Computed values

* InGaP2 (Cmmm, No. 65), at 6 GPa: DFT (r2SCAN) (remark: without LO-TO splitting) highest phonon wavenumber at q = 0 (without LO–TO splitting) 416 1/cm [experiment: InGaP2 (alloy, F-43m) at ambient pressure: highest zone-centre phonon = 372 cm⁻¹ (infrared transmission)]
* NaF (I4/mmm): rVV10 (remark: doubtful: two programs disagree under rVV10; without LO-TO splitting) highest phonon wavenumber at q = 0 (without LO–TO splitting) 302 1/cm [experiment: NaF (Fm-3m): highest zone-centre phonon = 250.5 cm⁻¹]
* FePdPt2 (P4/mmm, No. 123), +1.5% uniaxial strain along [110], other dimensions held: N12 (remark: without LO-TO splitting) highest phonon wavenumber at q = 0 (without LO–TO splitting) 206 1/cm
* LaNiRuSi2 (I-4m2, No. 119): MACE-MPA-0 (machine-learned potential) (remark: without LO-TO splitting) highest phonon wavenumber at q = 0 (without LO–TO splitting) 329 1/cm
* CoNiW2As4 (P-3m1, No. 164): hybrid DFT (HSE06) (remark: without LO-TO splitting) highest phonon wavenumber at q = 0 (without LO–TO splitting) 292 1/cm
* Li7TaO6 (R3): DFT-PBEsol (remark: without LO-TO splitting) highest phonon wavenumber at q = 0 (without LO–TO splitting) 741 1/cm
* Sb4SSe3Te2 (R3m): r²SCAN+D3(BJ) (remark: without LO-TO splitting) highest phonon wavenumber at q = 0 (without LO–TO splitting) 235 1/cm
* BaCrF6 (R-3, No. 148): DFT-PBEsol (remark: without LO-TO splitting) highest phonon wavenumber at q = 0 (without LO–TO splitting) 613 1/cm